Calculated properties

Zr2N2Te(01-11) surface [P-3m1, #164] / r²SCAN / work function: 4.48 eV
Ag2Au7Al3O6 [C2/m], (131) surface / r²SCAN / work function: 5.21 eV
LiZn8GaSe2S8 [Pm], no spin / r2SCAN+rVV10 / density: 4.21 g/cm³ / cohesive energy: 3.35 eV/atom
TaMo5N9(010) surface [Cm, #8] / r²SCAN / surface energy: 2.21 J/m2
Ba2Pt3O8 [R-3m, #166] / HSE / calculated band gap: 1.96 eV
IrSi [P213] / r²SCAN / volume: 13.2 Å³/atom [experiment: IrSi (Pnma): volume = 13.99 Å³/atom (diffraction)]
CsPa3O2N4 [P4/mmm, #123] / r2SCAN+rVV10 / volume: 19.1 Å³/atom
CaTb3Y12N16 [P4/mmm, #123] / r²SCAN / density: 6.30 g/cm³ / energy above competing phases: 69 meV/atom / states at Fermi level: 0.15 per eV per atom
Sc6WN8 [Fm-3m], temperature: 1200, phases: crystal / r²SCAN / volume of the crystal at 1200 K, by ab initio dynamics: 12.30 Å³ per atom
K2Ba9Sn3O4 [Cmmm, #65] / r2SCAN+rVV10 / shear modulus: 24 GPa / Young's modulus: 59 GPa
Pd2CuAg [P4/mmm, #123] / r2SCAN+rVV10 / shear modulus: 45 GPa / Young's modulus: 125 GPa
Ti7Pt6Cu3N3 [Pm-3m] / r²SCAN / bulk modulus: 225 GPa
Na2Ba9Sn3O4(021) surface [Cmmm, #65] / r²SCAN (remark: on (021), N next to Ba, H to Ba and O) / barrier to splitting adsorbed NH3 in r2SCAN: 0.35 eV / transition-state energy for splitting NH3 in r2SCAN: -0.41 eV
Nb3Te2Br4(10-1) surface [P-1, #2] / r2SCAN+D4 / surface energy: 0.21 J/m2
Ni2GeTe(10-11) surface [R3m, #160], slab: large / r²SCAN / adsorption energy of F by r2SCAN: -0.67 eV
CdBe4Te5 [Imm2, #44] / r2SCAN+rVV10 / volume: 24.5 Å³/atom
Ti3In2Pb [Pmma, #51] / r²SCAN / magnetic moment: 0.00 μB/atom
rhombohedral BaCeO3 [R-3c, #167] / r2SCAN+U / density: 6.29 g/cm³ / energy above competing phases: -36 meV/atom [experiment: BaCeO3 (tetragonal perovskite): density = 6.363 g/cm³ (theoretical density)]
PbTiI6 [P-31c, #163] / r2SCAN+rVV10 / formation energy: -0.78 eV/atom
LaNi2As2 [Imm2, #44] / r²SCAN / volume: 18.0 Å³/atom
Pb3Er8Bi5Te24 [Cm, #8] / r2SCAN+rVV10 / volume: 34.1 Å³/atom
NaTa2In [P4/nmm, #129] / r2SCAN+rVV10 / volume: 22.1 Å³/atom
TlBi2In3S9 [P21/m, #11] / r²SCAN / bulk modulus: 30 GPa
Ni11Ge3S2 [I4/mmm, #139] / r2SCAN+rVV10 / density: 7.93 g/cm³ / cohesive energy: 4.85 eV/atom / states at Fermi level: 0.318 per eV per atom